With HSE03, we obtain for SrPbTi2O6 in #107 a computed band gap of 3.0 eV. In experiments on Pb0.5Sr0.5TiO3 (alloy), the optical gap is 3.55 eV (film). Calculations on 2H-MoTe2 (+2% uniaxial deformation along [11-20]) with GW (G0W0 from LDA) yield a computed band gap of 1.0 eV. Experimentally, unstrained MoTe2 (2H, P63/mmc) has a band gap of 1.0 eV. With r²SCAN, we obtain for a 2D sheet of ZrPtS2Se2 (biaxially strained in plane by +3.2%) a mh* (harmonic average over directions) of 0.835 m_0. With r²SCAN, we obtain for Hf2SiN4 in #227 (+3% isotropic strain within the (111) plane) a computed band gap of 0.0 eV. With r²SCAN, we obtain for Ru4CoNiAl6 in #65 a magnetization M of 0.1 μB/atom. Calculations on CoPd in #166 with RPBE yield a magnetization M of 1.1 μB/atom. When CoPd (alloy, Fm-3m) is measured, the saturation moment per atom is 1.165 μB (magnetic induction). With PBEsol, we obtain for Si5C3Ge2 in #160 an enthalpy of formation of 0.2 eV per atom. With PBEsol, we obtain for BaSnO2S in #123 (at 2 gigapascals) (remark: doubtful) a density of electronic states g(E) within roughly 0.2 eV on either side of the Fermi level of 0.091 states/eV per atom. With PBE, we obtain for HfTiO4 in #47 (-0.75% uniaxial deformation along [010]) a V/N of 12 A^3/atom. Calculations on 4H-ZnS in #186 (ε_biax = +1.6% in the (10-10) plane, all other strains zero) with PBE+D4 yield a me* of 0.17 m_0. When unstrained ZnS (phase not stated) is measured, the electron mass is 0.28 m_e (300 K). With SevenNet-l3i5+D3(BJ) (machine-learned potential), we obtain for Li2MgTa2O7 in #139 a V/N of 12 A^3/atom. With PET-OMAD-S (machine-learned potential), we obtain for Sn4S5Se3 in #160 a K0 of 38 GPa.